Experimentally, bulk Cu2FeSnS4 (tetragonal stannite, I-42m) has a band gap of 1.32 eV (powder, UV-Vis-NIR absorption). a stannite copper iron tin sulfide(100) slab (10.8 Å film) was studied in HSE (remark: not the ground state; doubtful), where its computed E_g equals 0.39 eV.
a RhPd₈(110) slab (#139) (11.6 Å film) was studied in WC, where its computed E_g equals 0.00 eV.